DFT results

Task: estimate the GGA-PBEsol result for Al1 Mg2 Zn1 [Pm, no. 6].
Answer: volume 18.5 Å³/atom

Measurements on Bi (R-3m) find a volume of 35.39 Å³/atom (diffraction).
Task: estimate the PET-OMAD-S (machine-learned potential) result for Bi [Pnma, no. 62] (remark: doubtful).
Answer: volume 33.3 Å³/atom

Task: estimate the r²SCAN result for Al4 As4 In1 Sb1 [I-4m2, no. 119].
Answer: volume 25.2 Å³/atom

Q: What does rVV10 give for C<sub>20</sub>H<sub>28</sub>F<sub>2</sub>O<sub>4</sub> [P2<sub>1</sub>/c, no. 14] (remark: doubtful)?
A: The volume is 8.3 Å³/atom.